Simulation summary

cubic AlBr6Cs2Na [Fm-3m, cubic] was studied in HSE06, where its mean atomic volume equals 33.2 Å³ per atom. monoclinic AuBr3Rb [C2/m, monoclinic] (NSP calculation) was studied in r2SCAN+rVV10, where its mean atomic volume equals 32.5 Å³ per atom. Measurements on AuBr3Rb (C2/m) find a volume of 33.93 Å³/atom (diffraction). Within r²SCAN, Be2GeO4 [I-42d] is found to have a mean atomic volume of 8.7 Å³ per atom. orthorhombic Ag2RaSe4Si [I222, orthorhombic] was studied in r2SCAN+rVV10, where its mean atomic volume equals 26.7 Å³ per atom. Within PBE, K4WZnP4 [I222] is found to have a mean atomic volume of 28.5 Å³ per atom. Dion–Jacobson Ba2CsO10Ta3 was studied in PBE, where its mean atomic volume equals 16.1 Å³ per atom. Within PBE, RbYS2 [R-3m] is found to have a mean atomic volume of 27.7 Å³ per atom. Experimentally, RbYS2 (R-3m) has a volume of 26.95 Å³/atom (302 K, diffraction). Within PBE, monoclinic CoHMnO4 [P2/m, monoclinic] is found to have a mean atomic volume of 8.0 Å³ per atom.